{"formula": "ScCu₂InO₄", "sg": "P2/m", "case": "(001) biaxial strain, ε = -1%", "xc": "DFT-PBE", "length of lattice vector a [angstrom]": 5.689, "lattice parameter b [angstrom]": 3.270, "unit-cell parameter c [angstrom]": 6.112, "theoretical density [g/cm3]": 5.378, "average nearest-neighbor distance [angstrom]": 1.928, "shortest In nearest-neighbour distance [angstrom]": 2.189}
{"formula": "NiAs-type nickel(II) sulfide", "xc": "DFT-PBE", "length of lattice vector a [angstrom]": 3.449, "unit-cell parameter c [angstrom]": 5.192, "theoretical density [g/cm3]": 5.634, "average nearest-neighbor distance [angstrom]": 2.377, "shortest Ni nearest-neighbour distance [angstrom]": 2.377, "longest Ni–neighbour distance in the first coordination sphere [angstrom]": 2.596, "observed": "a = 9.616 Å (hexagonal), density 5.5 g/cm³ (NiAs type)"}
{"formula": "Ca₂VN₃", "sg": "C2/c", "case": "(001) biaxial strain, ε = +1.5%", "xc": "DFT-PBEsol", "length of lattice vector a [angstrom]": 5.625, "lattice parameter b [angstrom]": 10.48, "unit-cell parameter c [angstrom]": 11.40, "theoretical density [g/cm3]": 3.426, "average nearest-neighbor distance [angstrom]": 1.992, "shortest V nearest-neighbour distance [angstrom]": 1.741, "observed": "Ca2VN3 (C2/c): a = 5.595, b = 10.41, c = 11.622 Å (powder, 293 K, diffraction, on the paper's own axes)"}
{"formula": "TaMoP₂Cl₂", "sg": "P6̄m2", "xc": "PBE+D3(BJ)", "length of lattice vector a [angstrom]": 3.084, "unit-cell parameter c [angstrom]": 12.60, "theoretical density [g/cm3]": 6.553, "average nearest-neighbor distance [angstrom]": 2.490, "shortest P nearest-neighbour distance [angstrom]": 2.459, "longest P–neighbour distance in the first coordination sphere [angstrom]": 2.459}
{"formula": "YNi₃Al₄O₁₂", "sg": "Im3̄", "xc": "PBE+U", "length of lattice vector a [angstrom]": 7.176}
{"formula": "Zr₂WSiO₈", "sg": "R3m", "case": "+0.75% [0001] uniaxial strain", "xc": "DFT-r2SCAN", "length of lattice vector a [angstrom]": 5.923, "unit-cell parameter c [angstrom]": 30.84, "theoretical density [g/cm3]": 2.777, "average nearest-neighbor distance [angstrom]": 1.780, "shortest Zr nearest-neighbour distance [angstrom]": 1.965, "longest Zr–neighbour distance in the first coordination sphere [angstrom]": 1.987}
{"formula": "Hg2Sb2Te5", "sg": "P-3m1", "case": "P-3m1 order with 29% unlike pairs", "xc": "DFT-PBEsol", "length of lattice vector a [angstrom]": 4.310, "unit-cell parameter c [angstrom]": 16.39, "theoretical density [g/cm3]": 8.079, "average nearest-neighbor distance [angstrom]": 3.013}
{"formula": "Zn₈S₇Te", "sg": "P3m1", "case": "-1.2% [112̄0] uniaxial strain", "xc": "DFT-PBEsol", "length of lattice vector a [angstrom]": 3.853, "unit-cell parameter c [angstrom]": 25.28, "theoretical density [g/cm3]": 4.510, "average nearest-neighbor distance [angstrom]": 2.333, "shortest Zn nearest-neighbour distance [angstrom]": 2.288, "longest Zn–neighbour distance in the first coordination sphere [angstrom]": 2.612}
{"formula": "stishovite (silica)", "sg": "P4₂/mnm", "case": "at 9 gigapascals", "xc": "DFT-PBE", "length of lattice vector a [angstrom]": 4.179, "unit-cell parameter c [angstrom]": 2.678, "theoretical density [g/cm3]": 4.266, "average nearest-neighbor distance [angstrom]": 1.765, "shortest Si nearest-neighbour distance [angstrom]": 1.765, "longest Si–neighbour distance in the first coordination sphere [angstrom]": 1.806, "observed": "SiO2 (stishovite, P42/mnm) at ambient pressure: a = 4.179, c = 2.665 Å (298 K, X-ray diffraction), density 4.287 g/cm³"}
{"formula": "Mn₃Cu₃GaO₈", "sg": "C2/m", "xc": "PBE+U", "length of lattice vector a [angstrom]": 11.14, "lattice parameter b [angstrom]": 6.445, "unit-cell parameter c [angstrom]": 6.801, "β angle of the conventional unit cell [deg]": 123.2}
{"formula": "Ge₂ZrSnO₆", "sg": "I4mm", "case": "at 6 gigapascals", "xc": "DFT-r2SCAN", "length of lattice vector a [angstrom]": 5.633, "unit-cell parameter c [angstrom]": 8.238, "theoretical density [g/cm3]": 5.733, "average nearest-neighbor distance [angstrom]": 2.035, "avg. NN distance at the Zr site (6 neighbors) [angstrom]": 2.064}
{"formula": "SnGeSSe", "case": "atomically thin sheet, uniaxial strain ε_xx = -1%, x ∥ shortest lattice vector", "xc": "DFT-PBEsol", "length of lattice vector a [angstrom]": 3.917, "lattice parameter b [angstrom]": 4.205, "average nearest-neighbor distance [angstrom]": 2.524, "thickness between the outermost atoms [angstrom]": 8.097, "shortest Ge nearest-neighbour distance [angstrom]": 2.394, "longest Ge–neighbour distance in the first coordination sphere [angstrom]": 2.631}
{"formula": "SnGeSe₂", "case": "atomically thin sheet", "xc": "rev-vdW-DF2", "length of lattice vector a [angstrom]": 4.057, "lattice parameter b [angstrom]": 4.442, "average nearest-neighbor distance [angstrom]": 2.633, "thickness between the outermost atoms [angstrom]": 8.431}
{"formula": "Pt2GeSi", "sg": "Pmc21", "case": "-1.5% uniaxial strain along [010]", "xc": "DFT-PBE", "length of lattice vector a [angstrom]": 3.715, "lattice parameter b [angstrom]": 6.006, "unit-cell parameter c [angstrom]": 5.767, "theoretical density [g/cm3]": 12.67, "average nearest-neighbor distance [angstrom]": 2.449, "shortest Ge nearest-neighbour distance [angstrom]": 2.519}
{"formula": "Cd4TeS3", "sg": "P-43m", "case": "+2.4% uniaxial strain along [111]", "xc": "DFT-PBEsol", "length of lattice vector a [angstrom]": 6.016, "theoretical density [g/cm3]": 5.139, "average nearest-neighbor distance [angstrom]": 2.580, "shortest S nearest-neighbour distance [angstrom]": 2.551, "longest S–neighbour distance in the first coordination sphere [angstrom]": 2.565, "mean strain normal to the load axis [%]": -0.753}
{"formula": "trigonal lithium hexafluorozirconate", "xc": "DFT-PBE", "length of lattice vector a [angstrom]": 5.045, "unit-cell parameter c [angstrom]": 4.698, "theoretical density [g/cm3]": 3.514, "average nearest-neighbor distance [angstrom]": 2.041, "observed": "a = 4.98, c = 4.66 Å"}
{"formula": "W₃MoSe₈", "sg": "Pmm2", "xc": "PBE+D3(BJ)", "length of lattice vector a [angstrom]": 3.279, "lattice parameter b [angstrom]": 12.77, "unit-cell parameter c [angstrom]": 5.680, "theoretical density [g/cm3]": 8.930, "average nearest-neighbor distance [angstrom]": 2.532, "shortest W nearest-neighbour distance [angstrom]": 2.528}
{"formula": "MnVAlO₄", "sg": "Imma", "xc": "PBE+U", "length of lattice vector a [angstrom]": 5.847, "lattice parameter b [angstrom]": 6.029, "unit-cell parameter c [angstrom]": 8.679}
{"formula": "β-silicon nitride", "sg": "P6₃/m", "case": "at 2 gigapascals", "xc": "DFT-PBE", "length of lattice vector a [angstrom]": 7.639, "unit-cell parameter c [angstrom]": 2.918, "theoretical density [g/cm3]": 3.160, "average nearest-neighbor distance [angstrom]": 1.740, "shortest N nearest-neighbour distance [angstrom]": 1.737, "longest N–neighbour distance in the first coordination sphere [angstrom]": 1.743, "observed": "Si3N4 (P63/m) at ambient pressure: a = 7.601, c = 2.906 Å (200 K, diffraction), density 3.2 g/cm³ (ceramic, hot-pressed, >95% Si3N4)"}
{"formula": "MgCdZn₂Te₄", "sg": "Pm", "case": "(001) biaxial strain, ε = -1.5%", "xc": "DFT-PBE", "length of lattice vector a [angstrom]": 6.266, "lattice parameter b [angstrom]": 4.426, "unit-cell parameter c [angstrom]": 9.155, "theoretical density [g/cm3]": 5.088, "average nearest-neighbor distance [angstrom]": 2.703, "shortest Zn nearest-neighbour distance [angstrom]": 2.669}
{"formula": "BaSrZr₂O₆", "sg": "Amm2", "xc": "DFT (LDA)", "length of lattice vector a [angstrom]": 8.254, "lattice parameter b [angstrom]": 5.840, "unit-cell parameter c [angstrom]": 5.860, "theoretical density [g/cm3]": 5.919, "average nearest-neighbor distance [angstrom]": 2.191}
{"formula": "lanthanum yttrium sulfide", "sg": "P3m1", "case": "+1.2% [0001] uniaxial strain", "xc": "DFT-PBE", "length of lattice vector a [angstrom]": 4.506, "unit-cell parameter c [angstrom]": 7.196, "theoretical density [g/cm3]": 4.252, "average nearest-neighbor distance [angstrom]": 2.798, "shortest S nearest-neighbour distance [angstrom]": 2.680, "longest S–neighbour distance in the first coordination sphere [angstrom]": 3.736}
{"formula": "LiInIr4O8", "sg": "F-43m", "xc": "DFT-PBE", "length of lattice vector a [angstrom]": 8.905, "theoretical density [g/cm3]": 9.582, "average nearest-neighbor distance [angstrom]": 2.098, "shortest Li nearest-neighbour distance [angstrom]": 2.172, "longest Li–neighbour distance in the first coordination sphere [angstrom]": 2.172}
{"formula": "rock-salt ZrN", "sg": "Fm-3m", "xc": "DFT-PBEsol", "length of lattice vector a [angstrom]": 4.555, "theoretical density [g/cm3]": 7.398, "average nearest-neighbor distance [angstrom]": 2.277, "observed": "a = 4.577 Å (fcc), density 7.09 g/cm³ (cubic, 298 K)"}